{"formula": "tetragonal Li2CN2", "sg": "I4/mmm, No. 139", "xc": "HSE06", "calculated smallest valence-to-conduction band separation at the same k-point [eV]": 4.89}
{"formula": "orthorhombic ordered Na0.5Li0.5I", "sg": "Pmn2_1, No. 31", "xc": "r²SCAN", "optical dielectric constant": 2.86, "lowest zone-centre optical mode frequency [cm-1]": 17, "maximum phonon frequency ω_max at Γ (with NAC) [cm-1]": 299, "average frequency of the IR-active modes [cm-1]": 78}
{"formula": "tetragonal Ba4Sb2O", "sg": "I4mm, No. 107", "xc": "at 0 K, r2SCAN", "largest clamped electro-optic coefficient [pm/V]": 5.45, "maximum clamped electro-optic figure of merit n³r [pm/V]": 114.1, "clamped (n³r/ε)_max with ε along the field [pm/V]": 6.21}
{"formula": "Bf-TiB", "xc": "PBEsol, quasi-harmonic to first order", "mean linear thermal expansivity at 300 K calculated with the PBEsol functional [×10⁻⁶ K⁻¹]": 5.8, "average linear thermal expansion coefficient from 300 to 1000 K calculated with PBEsol [×10⁻⁶ K⁻¹]": 7.4, "average Grüneisen parameter at 300 K (PBEsol)": 1.29, "measured": "TiB (Pnma): linear thermal expansion coefficient 8.6 10⁻⁶/K"}
{"formula": "monoclinic CrFeAs4", "sg": "P2/m, No. 10", "xc": "r²SCAN", "largest local moment [μB]": 2.51, "μ_0M_s [T]": 0.00, "modulus of the electron spin polarization P(E_F) [%]": 0.0, "energy of the lowest non-ferromagnetic order relative to the ferromagnetic state [meV per magnetic atom]": -67}
{"formula": "orthorhombic NaHoTi2O6", "sg": "Pbcm, No. 57", "xc": "r²SCAN", "ρ [g/cm^3]": 5.72, "energy above the lowest-energy combination of other phases [meV atom⁻¹]": -25}
{"formula": "monoclinic BaPd2As2", "sg": "C2/m, No. 12", "xc": "r2SCAN+rVV10", "ρ [g/cm^3]": 7.90, "energy above the lowest-energy combination of other phases [meV atom⁻¹]": 25, "cohesive energy (E_coh) [eV/atom]": 4.29, "electronic density of states at the Fermi level N(E_F) [per eV per atom]": 0.45}
{"formula": "Lu2InC", "sg": "P63/mmc", "case": "wavelength: 633, thickness: 10", "xc": "PBEsol, from the optical spectrum", "plasma frequency of the conduction electrons [eV]": 3.57}
{"formula": "monoclinic Cr2S3", "sg": "C2/m, No. 12", "case": "transition: Néel", "xc": "PBE force theorem", "Curie-Weiss temperature Θ_CW from force-theorem exchange parameters [K]": -103, "magnon bandwidth W (force theorem) [meV]": 71, "spin-wave velocity (magnetic force theorem) [km/s]": 10.9, "measured": "Cr2S3 (rhombohedral, R-3): Curie-Weiss temperature -610 K (fitted over 245-940 K)"}
{"formula": "LaGaAl", "sg": "P-6m2", "xc": "PBEsol", "intrinsic (phonon-limited) resistivity along the easy transport direction at 300 K [micro-ohm cm]": 35.88, "resistivity anisotropy ρ_max/ρ_min": 2.29, "square-wire resistivity ρ (w = 8 nm, T = 300 K) [micro-ohm cm]": 51.8}
{"formula": "LiBi", "sg": "P4/mmm", "case": "compare: mixture", "xc": "BEEF-vdW", "energy of formation ΔE_f at the BEEF-vdW level [eV/atom]": -0.335, "Bayesian error estimate for the energy of formation (BEEF-vdW) [eV/atom]": 0.096, "uncertainty in the energy above the competing-phase mixture [meV atom⁻¹]": 39, "fraction of ensemble samples in which its formation from the competing phases is energetically favourable [%]": 44}
{"formula": "tetragonal LaIrAs", "sg": "I4_1md, No. 109", "xc": "anisotropic Eliashberg theory in PBEsol", "T_c obtained by solving the anisotropic Eliashberg equations [K]": 4.6, "measured": "superconducting temperature 3.1 K"}
{"formula": "orthorhombic Cs2NaBAs2", "sg": "Immm, No. 71", "xc": "r2SCAN, of the electrons alone, at long wavelengths", "Δn": 0.559, "n": 2.166}
{"formula": "trigonal HfTiCF2", "sg": "P3m1, No. 156", "xc": "r2SCAN+rVV10", "ρ [g/cm^3]": 7.66, "energy above the lowest-energy combination of other phases [meV atom⁻¹]": 126, "cohesive energy (E_coh) [eV/atom]": 6.62, "electronic density of states at the Fermi level N(E_F) [per eV per atom]": 0.32}
{"formula": "tetragonal LiPbF3", "sg": "P4mm, No. 99", "xc": "r²SCAN", "magnetic moment [μB per atom]": 0.00}
{"formula": "hexagonal InTe", "sg": "P6_3/mmc, No. 194", "xc": "an independent-particle absorption spectrum (r2SCAN+rVV10, shifted to HSE06's gap)", "birefringence value (Δn) at λ = 589 nm": 0.178, "refractive index at 589 nm": 3.57, "calculated blueshift of the optical absorption onset from the electronic band gap [eV]": 0.28}
{"formula": "hexagonal KNaLi12S7", "sg": "P-6, No. 174", "xc": "HSE06", "calculated bandgap energy [eV]": 4.76}
{"formula": "SrPd2In2", "sg": "I4/mmm", "case": "wavelength: 633, thickness: 10", "xc": "PBEsol", "metric chroma (C*)": 27, "planar-surface α_s [%]": 32, "luminous transmittance T_lum at a film thickness of 10 nm [%]": 53, "energy width of the hyperbolic regime [eV]": 0.00}
{"formula": "orthorhombic K2NiTe", "sg": "Amm2, No. 38", "case": "no spin", "xc": "r2SCAN+rVV10", "ρ [g/cm^3]": 3.70, "cohesive energy (E_coh) [eV/atom]": 2.78}
{"formula": "RaPb2Cl6", "sg": "P321", "xc": "vdW-DF-cx", "ρ [g/cm^3]": 5.58, "energy above the lowest-energy combination of other phases [meV atom⁻¹]": 28}
{"formula": "cubic Mg6HfO8", "sg": "Fm-3m, No. 225", "xc": "r²SCAN", "E_f [eV/atom]": -3.02}
{"formula": "hexagonal InNbS2", "sg": "P-6m2, No. 187", "xc": "r²SCAN", "planar-surface α_s [%]": 52, "plasmonic quality factor −ε_1/ε_2 at 633 nm": 0.00, "reflectivity R(λ = 633 nm) [%]": 40, "visible light transmittance of a film 10 nm thick [%]": 43}
{"formula": "orthorhombic LuCuS2", "sg": "Pnma, No. 62", "xc": "r²SCAN", "wave-like tunneling fraction of the lattice thermal conductivity at 300 K from the Boltzmann transport equation with r2SCAN [%]": 9, "κ_ph anisotropy (most conductive over least conductive direction) at T = 300 K in r2SCAN": 1.4, "κ_lat along the lowest-conductivity axis (T = 300 K, r²SCAN) [W/mK]": 1.77, "mean fractional phonon linewidth ⟨Γ/ω⟩ at T = 300 K from r²SCAN [%]": 4.7, "maximum directional lattice thermal conductivity at 300 K from the Boltzmann transport equation with r2SCAN [W/mK]": 2.46, "thermal-conductivity-weighted median phonon mean free path at 300 K from r2SCAN BTE calculations [nm]": 38.3}
{"formula": "hexagonal Nb3AsTe3", "sg": "P6_3/m, No. 176", "xc": "r2SCAN+rVV10", "ρ [g/cm^3]": 7.27, "energy above the lowest-energy combination of other phases [meV atom⁻¹]": -11, "cohesive energy (E_coh) [eV/atom]": 5.05, "electronic density of states at the Fermi level N(E_F) [per eV per atom]": 0.33}
{"formula": "α-LiNH2", "sg": "I-4", "xc": "r2SCAN+rVV10", "average volume per atom [Å3/atom]": 7.7, "measured": "volume 8.15 Å³/atom (diffraction)"}
{"formula": "tetragonal AgInS2", "xc": "r2SCAN with spin-orbit coupling", "proportion of conduction band edge spin polarization along one axis, r2SCAN meta-GGA [%]": 50, "r²SCAN spin-splitting energy ΔE at the CBM [meV]": 0.000, "r2SCAN share of the spin texture along one axis near the VBM [%]": 50, "r²SCAN spin-splitting energy ΔE at the VBM [meV]": 2, "r2SCAN Rashba coefficient α_R at the CBM [eV Å]": 0.06}
{"formula": "monoclinic AuSbBr4", "sg": "C2, No. 5", "xc": "r²SCAN", "E_f [eV/atom]": -0.47}
{"formula": "YSI", "sg": "Pmmn", "xc": "r2SCAN+rVV10", "m*_DOS,e [mₑ]": 2.46, "lightest principal electron mass [mₑ]": 0.99, "heaviest principal electron mass [mₑ]": 2.70, "splitting between the lowest and next conduction bands at the conduction band minimum [eV]": 0.19, "density of states effective mass of holes m_dh [mₑ]": 1.81, "m_h* along the lightest direction [mₑ]": 0.74}
{"formula": "monoclinic BS2", "sg": "Cm, No. 8", "xc": "r2SCANh", "calculated bandgap energy [eV]": 3.19}
{"formula": "Ca7Hg5O6Br12", "sg": "Pm", "xc": "r2SCAN+rVV10", "calculated smallest valence-to-conduction band separation at the same k-point [eV]": 2.91}
{"formula": "monoclinic KVMoO6", "sg": "Cc, No. 9", "xc": "r²SCAN", "magnetic moment [μB per atom]": 0.00}
{"formula": "CsICl2", "sg": "R-3m", "xc": "G0W0 with spin-orbit coupling", "calculated bandgap energy [eV]": 4.66}